{"compound": "klockmannite copper(II) selenide", "expt.": "volume = 19.31 Å³/atom (diffraction)", "method": "LDA", "average volume per atom [A^3/atom]": 19}
{"compound": "K3GdF6", "space_group": "P21/c", "method": "optB88-vdW", "average volume per atom [A^3/atom]": 19}
{"compound": "scacchite (manganese(II) chloride)", "method": "revPBE+D3", "remark": "D3 may have made this false", "average volume per atom [A^3/atom]": 22}
{"compound": "LBO (LiB3O5)", "space_group": "Pna21", "expt.": "volume = 8.95 Å³/atom (223 K, diffraction)", "method": "r²SCAN", "average volume per atom [A^3/atom]": 9}